Simulation summary

1. PdNi3Ge2Si2 (Pm), +1.5% biaxial strain in the (010) plane: DFT-r2SCAN volume 13 Å³/atom
2. cubic perovskite SrCoO3 (Pm-3m), -2.4% biaxial strain in the (001) plane: DFT-PBE volume 11 Å³/atom; vs measured: unstrained SrCoO3 (Pm-3m): volume = 11.23 Å³/atom (diffraction)
3. NaLiCl2 (R-3m): PET-OMat-S (machine-learned potential) volume 20 Å³/atom
4. V2S5 (Cmmm): DFT (LDA) volume 21 Å³/atom